Simulation summary

compound  space group  system  theory  mean atomic volume [Å³ per atom]  lab value
orthorhombic cadmium cobalt manganese oxide Cd₃CoMn₈O₁₆  #21  -  PBE+U  12.2  -
cubic barium zirconium hafnium oxide Ba₂ZrHfO₆  #225  -  DFT (PBE)  14.9  -
moissanite-6H (silicon carbide)  -  -  PET-OMat-S (machine-learned potential)  10.5  volume 10.36 Å³/atom (6-layer polytype, diffraction)
orthorhombic tin silicide SnSi₇  #25  external pressure of 2 GPa  PET-MAD-S 1.6 (machine-learned potential)  21.2  -
Mg2ZnO3  P3m1  P3m1 order with 17% unlike pairs  r2SCAN meta-GGA  11.8  -
monoclinic NaBSe₂  #8  external pressure of 5 GPa  PET-OMat-S (machine-learned potential)  19.9  -
Ba3ZrHf2O9  P4/mmm  +1% biaxial strain in the (001) plane  r2SCAN meta-GGA  14.8  -
orthorhombic Ti-Nb-Mo compound Ti₂NbMo₃  #65  -  MACE-MPA-0 (machine-learned potential)  16.3  -